With optB86b-vdW, we obtain for rhombohedral SnU (R-3m, #166) a net magnetization of 1.06 μB per atom.
Calculations on monoclinic Nb2O6W (C2, #5) (on the lattice of WTi2O6) with HSE yield a density of states N(E) averaged over approximately EF ± 0.2 eV of 0.397 states/eV per atom.
Calculations on tetragonal AlCrLa2O6 (P4/mmm, #123) (on the lattice of Ac2CrAlO6) with HSE yield a net magnetization of 0.30 μB per atom.
With r2SCAN+rVV10, we obtain for rhombohedral InSbSeTe2 (R3m, #160) an orientationally averaged effective hole mass (harmonic average) of 0.352 mₑ.
Calculations on Zr2Ir2SnAl (P-6m2) (on the lattice of Zr2Ir2GaAl) with r2SCAN+rVV10 yield a density of states N(E) averaged over approximately EF ± 0.2 eV of 0.646 states/eV per atom.
When unstrained Sr2CuO3 (Immm) is measured, the volume is 14.54 Å³/atom (diffraction). Calculations on orthorhombic distrontium cuprate (Immm, #71) (-1.5% biaxial strain in the (100) plane) with GGA-PBEsol yield a volume of 14.0 A^3/atom.
In the lab, unstrained HgTe (F-43m) shows a volume of 33.85 Å³/atom (diffraction). Calculations on cinnabar-type mercury telluride (-3.6% uniaxial strain along [0001]) with LAK yield a volume of 38.0 A^3/atom.
With PET-OMAD-S (machine-learned potential), we obtain for orthorhombic MoWZr (Imma, #74) a ΔEf of -0.13 eV per atom.
Calculations on tetragonal Al4Cu3GeLa2 (P-4m2, #115) with HSE yield a calculated band gap Eg of 0.00 eV.
With HSE, we obtain for monoclinic CuGaMgTe3 (Cm, #8) an elastic-constant Debye temperature TD of 213.5 K.
Calculations on monoclinic ordered ZrS1.5Se0.5 (C2/m, #12) with rev-vdW-DF2 yield a calculated band gap Eg of 0.47 eV.
With HSEsol+SOC, we obtain for In3Ag2Co2Sb3 (P3m1) (-3.6% uniaxial strain along [1-100]) (remark: doubtful) an energy relative to the unstrained structure of 5.316 meV per atom.
With optB88-vdW, we obtain for Nb3Ta2Mo2 (R-3m) a density of states N(E) averaged over approximately EF ± 0.2 eV of 0.970 states/eV per atom.
With HSE, we obtain for La2Zr2O7 (Fd-3m) (at 6 GPa) a calculated minimum direct band gap of 5.647 eV.
Calculations on In4Sb3Se (Cmmm) with BEEF-vdW yield a density of states N(E) averaged over approximately EF ± 0.2 eV of 0.568 states/eV per atom.
With LDA, we obtain for RuCo6Ag3 (P3m1) (+3.6% uniaxial strain along [1-100]) a net magnetization of 0.87 μB per atom.